DFT results

crystal	space group	system	measured	functional	remark	result
Ba2GeSi3	C222_1, orthorhombic	-	-	DFT (PBEsol)	-	formation energy from the elements -0.4 eV per atom
BiIn3Se2Te4	Imm2	-	-	PET-OMAD-S (machine-learned potential)	-	G_H 13.28 GPa; isotropic Young's modulus in the Voigt–Reuss–Hill (VRH) scheme 36.41 GPa; ν_H 0.371; longitudinal sound velocity v_l (polycrystalline) 3.013 km s⁻¹; aggregate shear-wave velocity V_S 1.362 km s⁻¹; Debye temperature derived from elastic moduli 150.0 K
ScTlSe2	R-3m	-	-	r2SCAN meta-GGA	-	cell volume per atom 26 A^3/atom
Mn3FeNi12	P4/mmm	+3% biaxial strain in the (001) plane	-	MEAM (force field)	-	strain energy per atom 13.08 meV per atom; mean biaxial stress (tension positive) 5.946 GPa
Co4NbTi	Pmma, orthorhombic	+2.4% (010) biaxial strain	-	r2SCAN+rVV10	doubtful	density of electronic states g(E) within roughly 0.4 eV on either side of the Fermi level 1.145 states/eV per atom; spin polarization ratio near the Fermi energy -8.78 %; maximum local spin moment 1.489 μB
HfSe8TiZr2	I-42m, tetragonal	-	-	DFT (PBE)	-	density 6.010 g cm⁻³; avg. NN distance r_NN 2.586 Å; lattice constant a 6.527 Å; lattice parameter c 13.50 Å; average Se-site bond length (first coordination sphere) 2.645 Å
zincblende aluminum antimonide	-	(111) biaxial strain, ε_∥ = +4.5%, ε_⊥ = 0	unstrained AlSb (F-43m): band gap 1.62 eV (300 K)	RPBE	-	calculated electronic band gap 0.4 eV
hexagonal perovskite cesium magnesium chloride	-	-0.5% (0001) biaxial strain	-	DFT (PBE)	-	lowest ω_opt(Γ) (< 0 if imaginary) 30.72 cm-1; mean high-frequency relative permittivity 2.641
Ge2HfN8Si3	C2, monoclinic	-2% (001) biaxial strain	-	MACE-MPA-0 (machine-learned potential)	-	cell volume per atom 11 A^3/atom
Cu2FeSiTe4	Fmm2, orthorhombic	+1.6% (001) biaxial strain	-	mBJ	-	maximum local spin moment 3.187 μB
Ge4Si2Ta3	C222, orthorhombic	ε_[001] = +1%, uniaxial	-	DFT (PBEsol)	-	cell volume per atom 15 A^3/atom
GeIr2Pd2Si	P-6m2, hexagonal	-	-	PET-OMat-S (machine-learned potential)	without LO-TO splitting	highest Γ-point phonon frequency 280 cm-1
Bi2FeO6Sc	R3, rhombohedral	-	-	PET-OMat-S (machine-learned potential)	-	elastic stiffness coefficient c44 45.05 GPa; ν_H 0.297; longitudinal sound velocity v_l (polycrystalline) 4.703 km s⁻¹; aggregate shear-wave velocity V_S 2.527 km s⁻¹; Debye temperature derived from elastic moduli 353.1 K
A15 Ti3Ir	Pm-3n	-3% biaxial strain in the (111) plane	unstrained Ti3Ir (Pm-3n): volume 15.71 Å³/atom (diffraction)	MACE-MPA-0 (machine-learned potential)	-	cell volume per atom 15 A^3/atom
AgLiO	P-42m, tetragonal	-	-	SevenNet-0 (machine-learned potential)	-	bulk modulus 49 GPa
TiGeSi	C2/c	+2% uniaxial strain along [001]	-	MACE-MPA-0 (machine-learned potential)	-	strain energy per atom 4.977 meV per atom; applied uniaxial stress (σ > 0 for tension) 5.235 GPa
HfO6Pb2Sn	I4mm, tetragonal	-	-	DFT (PBEsol)	-	total-energy difference E − E(ordered Pmm2) -11.38 meV per atom
HfMo2N3	C2/m, monoclinic	-	-	DFT (PBE)	-	density of electronic states g(E) within roughly 0.4 eV on either side of the Fermi level 0.369 states/eV per atom
rocksalt potassium chloride	-	-	Poisson's ratio 0.27 (sylvite), longitudinal speed of sound 3.945 km/s (rock salt, 295 K, Hill average from single-crystal elastic constants, ultrasonic pulse), transverse speed of sound 2.19 km/s (isotropic average), Debye temperature 227 K (298 K, calorimetric, room temperature fit)	r2SCAN+rVV10	-	ν_H 0.281; longitudinal sound velocity v_l (polycrystalline) 4.200 km s⁻¹; aggregate shear-wave velocity V_S 2.318 km s⁻¹; Debye temperature derived from elastic moduli 246.8 K
Al3InO6	Cm, monoclinic	-0.8% (001) biaxial strain	-	DFT (PBEsol)	-	lattice constant a 10.96 Å; unit cell dimension b 2.946 Å; lattice parameter c 6.378 Å; density 4.879 g cm⁻³; avg. NN distance r_NN 1.870 Å; shortest center-to-vertex distance in the In coordination polyhedron 2.011 Å
TaVMoC3	P3m1	-	-	DFT (PBEsol)	-	cell volume per atom 10 A^3/atom
PtS7SeSn3	R3m, rhombohedral	ε_[0001] = +0.5%, uniaxial	-	DFT (PBEsol)	-	lattice constant a 7.378 Å; lattice parameter c 17.62 Å; density 5.124 g cm⁻³; avg. NN distance r_NN 2.474 Å; shortest center-to-vertex distance in the Pt coordination polyhedron 2.385 Å; distance from Pt to its farthest first-shell neighbor 2.389 Å
indium monotelluride	P6_3/mmc, hexagonal	-	-	MACE-MPA-0+D3(BJ) (machine-learned potential)	-	G_H 11.87 GPa; isotropic Young's modulus in the Voigt–Reuss–Hill (VRH) scheme 30.35 GPa; elastic stiffness coefficient c11 49.74 GPa; elastic stiffness coefficient c12 20.17 GPa; elastic stiffness coefficient c13 10.62 GPa; elastic stiffness coefficient c33 31.64 GPa
AsBGaSb	R3m, rhombohedral	keeping the GaBPSb lattice	-	optB88-vdW	-	density of electronic states g(E) within roughly 0.2 eV on either side of the Fermi level 0.425 states/eV per atom
PtSe4Zr	P-3m1, trigonal	-	-	DFT-LDA	-	cell volume per atom 21 A^3/atom
CCu2N2	I4/mmm, tetragonal	-1.5% (100) biaxial strain	-	r2SCAN meta-GGA	-	calculated electronic band gap 0.4 eV
Co2Ni2PdPt	P3m1, trigonal	-	-	DFT (PBEsol)	-	magnetization M 0.9 μB/atom
Ge2N2O	Cmc21	+2.4% biaxial strain in the (100) plane	Ge2N2O (Cmc21): a = 9.312, b = 5.755, c = 5.105 Å (time-of-flight neutron diffraction, on the paper's own axes)	DFT (PBE)	-	lattice constant a 9.360 Å; unit cell dimension b 5.990 Å; lattice parameter c 5.318 Å; density 4.217 g cm⁻³; avg. NN distance r_NN 1.823 Å; shortest center-to-vertex distance in the O coordination polyhedron 1.793 Å
NbTe4W	-	two-dimensional structure, in-plane strain: +4%, biaxial	-	DFT-LDA	-	work function Φ 5.3 eV
S4TiZr	P-3m1, trigonal	-1.2% (0001) biaxial strain	-	r2SCAN+D3(BJ)	-	lattice constant a 3.506 Å; lattice parameter c 23.10 Å; density 3.611 g cm⁻³; avg. NN distance r_NN 2.484 Å; shortest center-to-vertex distance in the Zr coordination polyhedron 2.528 Å; distance from Zr to its farthest first-shell neighbor 2.528 Å
GeSi3O8	Pmmm	at 5 GPa	-	DFT (PBEsol)	-	calculated lowest direct band-gap energy E_dir 4.134 eV
scandium niobate	Cmmm, orthorhombic	+1.2% (010) biaxial strain	-	DFT (PBE)	-	average electron effective mass 0.87 m0